Formula & Symmetry & System & Theory & Remark & Result & lab value \\
\hline
monoclinic SnSi$_{2}$Ge$_{3}$ & Cm & Sb-on-Ge substitution (SbGe) (site 6 of 6), 1/18 substitution & DFT (r2SCAN) & - & lattice constant a 13.42 Å; lattice constant b 4.085 Å; lattice constant c 11.52 Å; mean distance from the doped site to its 4 nearest neighbours 2.616 Å; change in volume per atom 1.255 % & - \\
hexagonal boron nitride (BN) & P$\bar{6}$m2 & 2D sheet, 4 ML & DFT-LDA & doubtful & electron affinity 2.00 eV & BN (cubic, F-43m): electron affinity -0.3 eV \\
monoclinic NiCuSe$_{2}$S$_{2}$ & P2/m & - & DFT (PBEsol) & - & shortest distance between two atoms 2.104 Å & - \\
rhombohedral GeBi$_{2}$Te$_{4}$ & R3m & - & r2SCAN+rVV10 & - & formation energy -0.18 eV per atom & GeBi2Te4 (alloy, R-3m): formation enthalpy -114 kJ/mol (quantitative DTA) \\
trigonal NbWSe$_{2}$Te$_{2}$ & P3m1 & neutral Te antisite on the Se site (TeSe) (next to 3 Nb), supercell of 24 atoms & DFT (PBEsol) & doubtful & density of states within about 0.4 eV of the Fermi level 0.427 states/eV per atom & - \\
monoclinic TaW$_{2}$Si$_{6}$ & C2/m & neutral W vacancy (VW), 27-atom supercell, elemental reference states & rev-vdW-DF2 & doubtful: it includes the strain energy of another functional's geometry & formation energy 3.26 eV & - \\
NbWTe4 & No. 8 & - & PBE+D3(BJ) & - & formation energy -0.25 eV per atom & - \\
trigonal InGa$_{5}$As$_{5}$Sb & P3m1 & neutral Sb antisite on the Ga site (SbGa) (site 5 of 5), 36-atom supercell, elemental reference states & PET-OMat-S+D3(BJ) (machine-learned potential) & - & formation energy 1.87 eV & - \\
hexagonal tin (Sn) & P6$_{3}$/mmc & substitutional Sb (SbSn) (site 1 of 2), 12.5% Sb substitution & PW91 & - & density of states within about 0.4 eV of the Fermi level 0.342 states/eV per atom & - \\
monoclinic InGa$_{3}$Al$_{2}$N$_{6}$ & Cm & neutral Al antisite on the Ga site (AlGa) (site 1 of 3), 24-atom supercell, elemental reference states & MACE-MPA-0 (machine-learned potential) & - & formation energy -1.72 eV & - \\
orthorhombic K$_{2}$Au$_{2}$GeSe$_{4}$ & Fddd & (010)-oriented surface, film 14.0 angstroms in thickness & HSE06@PBE & - & electron affinity 3.56 eV & - \\
rhombohedral cadmium chloride (CdCl$_{2}$) & R$\bar{3}$m & - & PBEsol+D3(BJ) & - & volume 23.2 Å³ per atom & volume 24.94 Å³/atom (diffraction) \\
rhombohedral scandium monosulfide (ScS) & R$\bar{3}$m & +3% biaxial strain in the (111) plane & AM05 & - & density of states within about 0.4 eV of the Fermi level 0.547 states/eV per atom & - \\
Ni2SiGe & Pmc21 & (010) surface, 11.5 Å film & DFT (r2SCAN) & doubtful: it includes the strain energy of another functional's geometry & surface energy 2.17 J/m² & - \\
monoclinic Ba$_{3}$SrZr$_{4}$O$_{12}$ & Pm & - & rigid-ion Morse (force field) & doubtful & transverse speed of sound in a polycrystal 4.150 km/s; elastic Debye temperature 561.0 K & - \\
rhombohedral zinc silicon nitride (ZnSiN$_{2}$) & R3m & (11$\bar{2}$0)-oriented surface, film 9.3 angstroms in thickness & DFT (PBE) & - & calculated smallest direct gap 1.129 eV & - \\
hexagonal Cu$_{6}$PtNi & P$\bar{6}$m2 & - & PET-OMat-S (machine-learned potential) & - & volume 12.3 Å³ per atom & - \\
tetragonal CaBe$_{2}$Ge$_{2}$ & P4/nmm & (100)-oriented surface, film 6.0 angstroms in thickness & r2SCAN+D3(BJ) & doubtful: it includes the strain energy of another functional's geometry & surface energy 1.24 J/m² & - \\
cubic iron (Fe) & Fm$\bar{3}$m & neutral single vacancy (VFe), 27-atom supercell, elemental reference states & MACE-MPA-0 (machine-learned potential) & - & formation energy 1.72 eV & Fe (α, Im-3m): vacancy formation energy 1.6 eV (paramagnetic) \\
tetragonal germanium disulfide (GeS$_{2}$) & P4$_{2}$/nmc & 2D sheet, layer count 1 & MACE-MPA-0 (machine-learned potential) & doubtful: it includes the strain energy of another functional's geometry & formation energy -0.26 eV per atom & - \\
rhombohedral ordered Sn$_{0.25}$Ge$_{0.75}$ & R3m & - & PET-OMat-S (machine-learned potential) & - & volume 27.1 Å³ per atom & - \\
trigonal GaAl$_{2}$H$_{9}$ & P$\bar{3}$m1 & - & AM05 & - & calculated band gap 0.00 eV & - \\
cubic LiHg$_{2}$Bi & Fm$\bar{3}$m & neutral Li vacancy (VLi), 32-atom supercell, elemental reference states & PBE+D3 & doubtful: it includes the strain energy of another functional's geometry & formation energy 1.09 eV & - \\
tetragonal Zn$_{3}$BN$_{3}$ & P4/mmm & - & DFT (PBE) & - & density of states within about 0.4 eV of the Fermi level 0.052 states/eV per atom & - \\